First-principles data

MACE-MPA-0 (machine-learned potential) gives MoCr3Si4 in R3 (remark: without LO-TO splitting) a highest phonon wavenumber at q = 0 (without LO–TO splitting) of 418 1/cm.
PET-OMAD-S (machine-learned potential) gives In4PAs2Sb in I-42m (remark: without LO-TO splitting) a highest phonon wavenumber at q = 0 (without LO–TO splitting) of 307 1/cm.
GFN1-xTB (tight binding) gives w-indium nitride ((0001) in-plane biaxial strain of -1.5%) (remark: without LO-TO splitting) a highest phonon wavenumber at q = 0 (without LO–TO splitting) of 440 1/cm. Experiment gives InN (F-43m) a highest zone-centre phonon of 457 cm⁻¹ (film, Raman scattering).
MACE-MPA-0 (machine-learned potential) predicts that TiIrO4 in Cmmm (uniaxially strained by +2% along [001]) (remark: without LO-TO splitting) has a highest phonon wavenumber at q = 0 (without LO–TO splitting) of 671 1/cm.
LDA gives lead bromide in Cmce ((001) in-plane biaxial strain of +3%) (remark: without LO-TO splitting) a highest phonon wavenumber at q = 0 (without LO–TO splitting) of 144 1/cm.
revPBE gives 2H-germanium (remark: without LO-TO splitting) a highest phonon wavenumber at q = 0 (without LO–TO splitting) of 273 1/cm. Experimentally, it has a highest zone-centre phonon of 299 cm⁻¹ (4-layer polytype, powder, Raman).
PET-OMat-S (machine-learned potential) predicts that delafossite silver aluminate in R-3m ([0001] axis strained by -3.6%, remaining dimensions unchanged) (remark: without LO-TO splitting) has a highest phonon wavenumber at q = 0 (without LO–TO splitting) of 730 1/cm. In the lab, unstrained AgAlO2 (3-layer polytype, R-3m) shows a highest zone-centre phonon of 711 cm⁻¹ (powder, Raman).
PET-OMAD-S (machine-learned potential) gives SnGeO4 in I-4m2 ([001] axis strained by +2.4%, remaining dimensions unchanged) (remark: without LO-TO splitting) a highest phonon wavenumber at q = 0 (without LO–TO splitting) of 766 1/cm.
PBEsol gives AgTaS3 in R3c (remark: without LO-TO splitting) a highest phonon wavenumber at q = 0 (without LO–TO splitting) of 452 1/cm.
PBE gives a sheet of TaS2 (+1% biaxial strain in its plane) (remark: without LO-TO splitting) a highest phonon wavenumber at q = 0 (without LO–TO splitting) of 384 1/cm.
PBEsol predicts that rhombohedral germanium selenide in R3m (remark: without LO-TO splitting) has a highest phonon wavenumber at q = 0 (without LO–TO splitting) of 127 1/cm. Measurements on GeSe (gamma, hexagonal layered, P63mc) find a highest zone-centre phonon of 269 cm⁻¹ (Raman spectroscopy).
PBEsol gives disilicon dinitride oxide in Imm2 (remark: without LO-TO splitting) a highest phonon wavenumber at q = 0 (without LO–TO splitting) of 1064 1/cm.
rev-vdW-DF2 predicts that B2NSb in P-6m2 (remark: without LO-TO splitting) has a highest phonon wavenumber at q = 0 (without LO–TO splitting) of 1056 1/cm.
PBEsol gives Cd4S3Se in P3m1 (remark: without LO-TO splitting) a highest phonon wavenumber at q = 0 (without LO–TO splitting) of 292 1/cm.
SevenNet-0 (machine-learned potential) gives Co4GePb in P-6m2 (remark: without LO-TO splitting) a highest phonon wavenumber at q = 0 (without LO–TO splitting) of 233 1/cm.
PET-MAD-S 1.6 (machine-learned potential) predicts that NaIn5S8 in F-43m (remark: without LO-TO splitting) has a highest phonon wavenumber at q = 0 (without LO–TO splitting) of 362 1/cm.
Stillinger-Weber (force field) gives Cd4HgTe5 in P3m1 (remark: without LO-TO splitting) a highest phonon wavenumber at q = 0 (without LO–TO splitting) of 204 1/cm.
PET-OMAD-S (machine-learned potential) predicts that LiPSe2 in Cc (remark: without LO-TO splitting) has a highest phonon wavenumber at q = 0 (without LO–TO splitting) of 384 1/cm.
PBE gives alpha-lithium aluminate (+2% equibiaxial strain in (0001), other strain components zero) (remark: without LO-TO splitting) a highest phonon wavenumber at q = 0 (without LO–TO splitting) of 678 1/cm.
PBE gives B2 ruthenium aluminide (uniaxially strained by -0.8% along [001]) (remark: without LO-TO splitting) a highest phonon wavenumber at q = 0 (without LO–TO splitting) of 311 1/cm.
PBE predicts that a 2D form of gallium selenide (εxx = +1%, other strain components zero, x ∥ shortest lattice vector) (remark: without LO-TO splitting) has a highest phonon wavenumber at q = 0 (without LO–TO splitting) of 292 1/cm.
SevenNet-l3i5 (machine-learned potential) gives cubic Laves phase CaPd2 (under an applied pressure of 4.5 GPa) (remark: without LO-TO splitting) a highest phonon wavenumber at q = 0 (without LO–TO splitting) of 257 1/cm.
r2SCAN gives CuAu-I-type Ga2AsSb (remark: without LO-TO splitting) a highest phonon wavenumber at q = 0 (without LO–TO splitting) of 251 1/cm.
MACE-MPA-0 (machine-learned potential) predicts that TiSiC2 in P6_3mc (remark: without LO-TO splitting) has a highest phonon wavenumber at q = 0 (without LO–TO splitting) of 635 1/cm.